When CdS (F-43m) is measured, the band gap is 2.4 eV (sphalerite). When zinc-blende cadmium monosulfide is calculated with HSE06@PBE, the calculated band gap is 1.90 eV.
When a (110) film of AuPt (about 8 Å thick, with Al for the outermost Au) is calculated with PBEsol, the calculated band gap is 0.00 eV.
When bulk MgSr2B2O6 (C2/m) is measured, the optical gap is 7.21 eV (single crystal, UV cut-off edge in transmission). When the (100) facet of monoclinic MgSr2B2O6 (C2/m, #12) (t_film = 11.8 Å) is calculated with r2SCAN, the calculated band gap is 3.93 eV.
Measurements on bulk ZnSnO3 (R-3) find a band gap of 3.7 eV (powder, optical absorption). When the (0001) facet of ilmenite-type zinc tin trioxide (t_film = 19.1 Å) is calculated with PBE+D3(BJ), the calculated band gap is 1.51 eV.
We ran r2SCAN on a freestanding sheet of MnP2SnSe6 and found that its calculated band gap is 1.15 eV.
We ran PW91 on a slab model of the (110) surface of Ca (calcium metal) (approximately 10 Å thick) and found that its calculated band gap is 0.00 eV.
When thortveitite-type indium pyrosilicate is calculated with HSE06@PBE, the calculated band gap is 4.44 eV.
When a sheet of In5GaSe6 (Cm) (1 layer) is calculated with HSE06@PBE, the calculated band gap is 2.24 eV.
We ran PBE+D3 on the (11-20) surface of TlAlPAs (P3m1) (8.2 Å film) and found that its calculated band gap is 1.02 eV.
Measurements on LiNbO3 (R3c) find an optical gap of 3.72 eV (single crystal, undoped). When ferroelectric lithium metaniobate is calculated with LDA, the calculated band gap is 3.48 eV.
We ran HSEsol on rhombohedral GaScO3 (R32, #155) and found that its calculated band gap is 5.61 eV.
When the (010) surface of TiCoNi2Al2 (Amm2) (6.2 Å film) is calculated with PBEsol, the calculated band gap is 0.00 eV.